Computed values

compound; symmetry; observed; method; mean atomic volume [Å3/atom]
LiAlVO₄; Imma; -; r2SCAN; 9.5
KSrNbTcO6; P4mm; -; r2SCAN; 12.6
Li4As2O7; C2; -; r2SCAN; 12.9
Na₂LiNbF₆; P2₁/c; -; r2SCAN; 12.1
Rb₄NiO₃; Cc; -; r2SCAN; 22.8
Li₂V(PO₄)F₂; P-1; -; r2SCAN+U; 9.7
K₂VO₂(AsO₄); P1; -; r2SCAN+rVV10; 15.4
ScCoC₂; Amm2; -; r2SCAN; 10.4
LaPO₄ (lanthanum orthophosphate); P6₂22; LaPO4 (P21/c): volume 12.79 Å³/atom (diffraction); PBE; 16.6
GaTaO₄ (gallium orthotantalate); Pnc2; -; r2SCAN; 10.6
SmIr₂P₂; P3₁21; -; r2SCAN; 18.1
CuMoO₄ (copper(II) molybdate); P4₂/m; CuMoO4 (P-1): volume 12.68 Å³/atom (diffraction); r2SCAN; 22.8